Mg2Na3KSi2S8 (space group P222) | r²SCAN+rVV10 | volume per atom: 20.6 Å³/atom
PtNiMg2Ca5Ba3 (space group Imm2) | r²SCAN | volume per atom: 34.6 Å³/atom
Ta2ZrO7 (space group I-4m2) | r²SCAN | volume per atom: 14.0 Å³/atom
InAu2Ag3 (space group R32) | r²SCAN | volume per atom: 18.0 Å³/atom
BiNbO4 (space group Pnna) | r²SCANh | volume per atom: 13.9 Å³/atom; vs observed: volume = 13.83 Å³/atom (diffraction)
Nb3W (space group P4/mmm) | r²SCAN | volume per atom: 17.4 Å³/atom
CoFeSi4 (space group R-3m) | r²SCAN | volume per atom: 12.7 Å³/atom
Al9Co2Sr (space group I41/amd) | r²SCAN | volume per atom: 16.1 Å³/atom